Calculated properties

- AlCu (space group P63/mmc), Pd substituting for Cu, 1 in 18: MACE-MPA-0 (machine-learned potential) substitution energy -1.38 eV
- Al1 In1 O3 (space group #161), (11-20) slab, 10.3-Å-thick slab: vdW-DF-cx VBM depth below vacuum 6.66 eV
- alpha-PbO (space group #129), 2D sheet, thickness of 2 layers: rev-vdW-DF2 electron affinity χ 2.48 eV
- Al1 Ga3 N8 Sc4 (space group #8): PBEsol cell volume per atom 10.2 Å³ per atom
- B1 Cr1, thin film exposing the (001) face, ≈9 Å thick, Cr → W substitution at the outermost Cr sites: optB86b-vdW DOS within ~0.2 eV of EF 0.764 states/eV per atom
- MnFe (space group P4/mmm), (101) surface, 9.9 Å film: LDA (remark: doubtful: it includes the strain energy of another functional's geometry) surface formation energy 3.25 J/m²
- Ag3 Au1 Cu1 Ni3 Sn4 (space group #10): PW91 computed electronic band gap 0.00 eV
- rock salt TiN (space group #225), Cl_N center, 1/16 substitution: PBEsol (remark: doubtful: the k-mesh, or the interpolation on it, may be too coarse) DOS within ~0.4 eV of EF 0.397 states/eV per atom
- B2 Ru1 (space group #59), (100) slab, 5.7-Å-thick slab: r²SCAN DOS within ~0.2 eV of EF 0.334 states/eV per atom
- S2 Zr1 (space group #14), (010) slab, 12.7-Å-thick slab: PBE0@PBE computed electronic band gap 2.39 eV [experiment: bulk S2 Zr1 (1T octahedral layered, P-3m1): band gap = 1.68 eV]
- Mg2ZnO3 (space group P-3m1), neutral H interstitial, 48-atom cell, from the pure elements: PBEsol defect formation energy 2.78 eV
- Li1 Sb1 Se2 (space group #11), (010) slab, 11.5-Å-thick slab: rev-vdW-DF2 electron affinity χ 4.72 eV
- Ti3Sn2Sb2 (space group C2/m), (110) surface, 8.0 Å film: PBEsol computed electronic band gap 0.00 eV
- Ca1 Mg2 Sb2 (space group #164), (0001) slab, 14.9-Å-thick slab: PBE (remark: doubtful: it includes the strain energy of another functional's geometry) surface formation energy 0.60 J/m²
- TiSiO4 (space group Cmmm): PBE unit cell dimension a 6.283 Å, unit cell dimension b 6.350 Å, lattice constant c 2.801 Å
- Cs2CrFeCl6 (space group C2/m): r²SCAN (remark: doubtful) DOS within ~0.4 eV of EF 0.315 states/eV per atom, spin polarization near the Fermi level 4.36 %